DFT results

Compound & Symmetry & Theory & Remark & Result & measured \\
\hline
SnKBr5 & R32, #155 & DD-r2SCANH with spin-orbit coupling & - & excess of the least direct gap over the band gap by DD-r2SCANH 0.10 eV & - \\
Ga2Ti & Cmcm, #63 & r2SCAN & - & density 6.54 g/cm³; cohesive energy 3.84 eV/atom; states at Fermi level 0.604 per eV per atom & - \\
AuBe5-type ZrNi5 & F-43m & PBE & - & formation energy -0.3 eV/atom & formation enthalpy -209.9 kJ/mol, or -0.3625 eV/atom (powder, calorimetry) \\
Nb2P5 & C2/m & r2SCAN & - & net magnetic moment 0.0 μB/atom & - \\
Cr3Al2Fe3O12 & R3, #146 & r2SCAN & - & formation energy -2.3 eV/atom & - \\
CuFeO(PO4) & C2/c & r2SCANh & - & calculated least direct gap 2.69 eV; density 4.47 g/cm³ & - \\
TiCuSr2O5 & P4mm, #99 & r2SCAN+U & - & formation energy -2.8 eV/atom & - \\
BaSbO2Cl & Cmcm & r2SCAN+rVV10 & - & density 5.27 g/cm³; energy above competing phases -58 meV/atom; cohesive energy 4.80 eV/atom & - \\
sulvanite-type TaCu3Te4 & - & HSE06, on r2SCAN's cells & - & HSE06 gap's slope with pressure -54.1 meV per GPa & - \\
Li2TeI6 & R-3, #148 & HSE06 & - & calculated least direct gap 2.51 eV & - \\
Sn4CoMn & P4/nbm, #125 & r2SCAN & - & volume 20 Å³/atom & - \\
K2TiBrCl5 & I4mm & r2SCAN+rVV10 & - & calculated band gap 2.0 eV & - \\
Na2O2 & Fddd & r2SCAN & - & formation energy -1.1 eV/atom & Na2O2 (P-62m): formation enthalpy -510.9 kJ/mol (298 K) \\
AgTmTe2 & P6_3mc, #186 & HSE06 & 4f levels left out & calculated least direct gap 2.54 eV & - \\
TlSb4F13 & I-4, #82 & PBE & - & volume 18 Å³/atom & volume 16.99 Å³/atom (295 K, diffraction) \\
weissbergite (TlSbS2) & - & r2SCAN+rVV10 & - & density 6.07 g/cm³; energy above competing phases -27 meV/atom; cohesive energy 3.24 eV/atom & density 5.79 g/cm³ (weissbergite) \\
C15 Os2La & - & r2SCAN & - & formation energy 0.0 eV/atom & - \\
Al3Ni2La & Cmcm, #63 & r2SCAN & - & density 5.35 g/cm³; energy above competing phases 127 meV/atom; cohesive energy 4.53 eV/atom; states at Fermi level 0.45 per eV per atom & - \\
InNb2C MAX phase & P6_3/mmc, #194 & r2SCAN & - & density 8.21 g/cm³; energy above competing phases -59 meV/atom; cohesive energy 6.24 eV/atom; states at Fermi level 0.42 per eV per atom & density 8.3 g/cm³ \\
TiZrHf4 & P-6m2, #187 & PBE & - & formation energy 0.0 eV/atom & - \\
Cr2AsP3 & C2/m, #12 & r2SCAN & - & largest atomic moment 2.31 μB; magnetisation 0.00 T; lead of parallel spins over the best other order -149 meV per magnetic atom & - \\
AlAsO3 & R-3, #148 & r2SCAN+rVV10 & - & bulk modulus 57 GPa & - \\
MgK6Si8 & Pa-3, #205 & r2SCAN & - & volume 34 Å³/atom & - \\
BiPt2Ca2 & C2/c, #15 & r2SCAN & - & density 9.74 g/cm³; energy above competing phases 58 meV/atom; cohesive energy 4.49 eV/atom; states at Fermi level 0.40 per eV per atom & - \\